{"formula": "C17H10N5O8Te4", "sg": "P-1", "xc": "r2SCAN+D3(BJ)", "remark": "doubtful: the cell isn't fully relaxed", "directional harmonic mean hole mass ⟨1/m_h*⟩⁻¹ [m_e]": 1.146}
{"formula": "SnLaO", "sg": "P4/nmm, No. 129", "xc": "HSE12s", "calculated energy band gap [eV]": 0.0}
{"formula": "AsSCl", "sg": "P-1, No. 2", "xc": "rVV10", "cell volume per atom [A^3/atom]": 24}
{"formula": "PtHf2S6", "sg": "P-3m1, No. 164", "xc": "DD-RSH-CAM", "calculated smallest valence-to-conduction band gap at the same k-point [eV]": 2.166}
{"formula": "W2Nb3Ni", "sg": "Pmmm", "xc": "r²SCAN", "cell volume per atom [A^3/atom]": 16}
{"formula": "GaHf3N2", "sg": "Immm, No. 71", "xc": "r²SCAN", "density ρ [g/cm3]": 12.35, "average nearest-neighbor distance ⟨d_NN⟩ [Å]": 2.259, "lattice parameter a [Å]": 3.221, "unit cell dimension b [Å]": 5.065, "unit-cell parameter c [Å]": 10.44, "mean Ga-site bond distance (CN = 6) [Å]": 2.600}
{"formula": "Cd2GeSe4", "sg": "I-42m, No. 121", "xc": "PBEsol+D3(BJ)", "remark": "doubtful: it includes the strain energy of another functional's geometry", "energy per atom referenced to the Aem2 structure [meV per atom]": -25.71}
{"formula": "C16H16N2S4", "sg": "P-1", "xc": "vdW-DF3-opt1", "calculated energy band gap [eV]": 1.8}
{"formula": "ZnAl4As4Se", "sg": "R3m", "xc": "HSE06", "cell volume per atom [A^3/atom]": 23}
{"formula": "Sb2O3", "sg": "P63mc", "case": "at 4 GPa", "xc": "SOGGA11-X", "calculated smallest valence-to-conduction band gap at the same k-point [eV]": 3.166, "observed": "Sb2O3 (Pccn): optical gap 3.32 eV (taking the transition as direct, at an unstated temperature, by diffuse reflectance, on a powder)"}
{"formula": "NiScO3", "sg": "R3c, No. 161", "xc": "r²SCAN", "heat of formation [eV atom⁻¹]": -2.4}
{"formula": "AlMn", "sg": "Pm-3m, No. 221", "case": "parallel spin alignment", "xc": "PBEsol", "near-Fermi-level density of states (DOS, window half-width ≈ 0.4 eV) [states/eV per atom]": 0.979, "electron spin polarization in an energy window around E_F [%]": -75.44, "largest on-site spin moment [Bohr magnetons]": 1.813, "observed": "AlMn (τ, P4/mmm): ordered moment 1.94 μB (for Mn)"}
{"formula": "C2H2N4O12", "sg": "P21/c, No. 14", "xc": "rVV10", "cell volume per atom [A^3/atom]": 11, "observed": "volume 11.43 Å³/atom (173 K, diffraction)"}
{"formula": "C2H8IN", "sg": "C2/m, No. 12", "case": "at a pressure of 1.5 GPa", "xc": "LDA", "m_e* [m_e]": 0.78}
{"formula": "Pt6TiAl", "sg": "P4/mmm, No. 123", "xc": "r²SCAN", "density ρ [g/cm3]": 17.34, "average nearest-neighbor distance ⟨d_NN⟩ [Å]": 2.756, "lattice parameter a [Å]": 3.910, "unit-cell parameter c [Å]": 7.801, "mean Al-site bond distance (CN = 12) [Å]": 2.769}
{"formula": "Y4FeRuCo2", "sg": "Pm", "case": "+1.5% biaxial strain in the (010) plane, other dimensions held", "xc": "HSE06", "remark": "doubtful: the cell isn't fully relaxed", "calculated energy band gap [eV]": 0.0}
{"formula": "SnK2SeTe", "sg": "P21/m, No. 11", "case": "[010] axis strained uniaxially by +1.5%", "xc": "r2SCANh", "calculated smallest valence-to-conduction band gap at the same k-point [eV]": 1.680}
{"formula": "Zr5In2C3", "sg": "R-3m", "xc": "PET-OMAD-S (machine-learned potential)", "compression modulus [GPa]": 122}
{"formula": "Cu3TiHf", "sg": "P4mm, No. 99", "xc": "r²SCAN", "remark": "doubtful: it includes the strain energy of another functional's geometry", "heat of formation [eV atom⁻¹]": -0.1}
{"formula": "ZnPt3Sc4", "sg": "P4/mmm, No. 123", "xc": "optB88-vdW", "calculated energy band gap [eV]": 0.0}
{"formula": "Zr2HfSTe5", "sg": "Cm, No. 8", "case": "ε_biax = +0.5% in the (001) plane", "xc": "r2SCAN+D3(BJ)", "near-Fermi-level density of states (DOS, window half-width ≈ 0.2 eV) [states/eV per atom]": 0.170, "total energy per atom referenced to zero strain [meV per atom]": 0.180, "mean in-plane stress σ_∥ (positive = tensile) [GPa]": 0.257}
{"formula": "Fe6C3N2", "sg": "R-3m", "xc": "r²SCAN", "remark": "doubtful: a missing or small moment may come from starting with too little spin, or none", "density ρ [g/cm3]": 6.665, "average nearest-neighbor distance ⟨d_NN⟩ [Å]": 1.829, "lattice parameter a [Å]": 3.170, "unit-cell parameter c [Å]": 34.29, "avg. 1NN shell distance (Fe site) [Å]": 1.838}
{"formula": "PdTa3", "sg": "Cmmm, No. 65", "xc": "r²SCAN", "lattice parameter a [Å]": 3.474, "unit cell dimension b [Å]": 4.441, "unit-cell parameter c [Å]": 8.862, "density ρ [g/cm3]": 15.77, "average nearest-neighbor distance ⟨d_NN⟩ [Å]": 2.766, "shortest Ta–neighbor distance in the first coordination shell [Å]": 2.749}
{"formula": "B5P3As2", "sg": "C2, No. 5", "xc": "GFN1-xTB (tight binding)", "Voigt–Reuss–Hill shear modulus [GPa]": 132.5, "isotropic Young's modulus in the Voigt–Reuss–Hill (VRH) scheme [GPa]": 310.7, "Poisson's ratio from the Hill-averaged bulk and shear moduli": 0.173, "Vickers hardness H_V from an empirical formula [GPa]": 20.00, "speed of sound (longitudinal, polycrystalline) [km/s]": 9.176, "v_t (polycrystal) [km/s]": 5.772}
{"formula": "SnZn4Te4Se", "sg": "Cm, No. 8", "xc": "PET-OMat-S+D3(BJ) (machine-learned potential)", "softest optical mode frequency at q = 0 (negative if unstable) [cm⁻¹]": 26.58}
{"formula": "cubic SrSnO3", "sg": "Pm-3m", "case": "+3% biaxial strain in the (111) plane", "xc": "LDA (VWN)", "m_e* [m_e]": 0.17}
{"formula": "C7H8O2S", "sg": "P-1, No. 2", "xc": "OFR2", "remark": "doubtful: it includes the strain energy of another functional's geometry", "heat of formation [eV atom⁻¹]": -0.2}
{"formula": "ZrIn2C", "sg": "P63/mmc, No. 194", "xc": "LDA", "calculated energy band gap [eV]": 0.0}
{"formula": "In2AlN3", "sg": "I4/mmm", "xc": "HSE06", "calculated smallest valence-to-conduction band gap at the same k-point [eV]": 2.723}
{"formula": "NbInO4", "sg": "P2/c, No. 13", "case": "[010] axis strained uniaxially by +0.5%", "xc": "PBEsol", "m_e* [m_e]": 1.10}
{"formula": "PtNiO4", "sg": "P-3m1, No. 164", "case": "[0001] axis strained uniaxially by -2%", "xc": "HSE06", "calculated smallest valence-to-conduction band gap at the same k-point [eV]": 1.580, "directional harmonic mean hole mass ⟨1/m_h*⟩⁻¹ [m_e]": 2.060}
{"formula": "Sn3Zn2Te5", "sg": "R-3m", "case": "at 2 GPa", "xc": "r²SCAN", "relative change in volume ΔV/V_0 [%]": -3.686}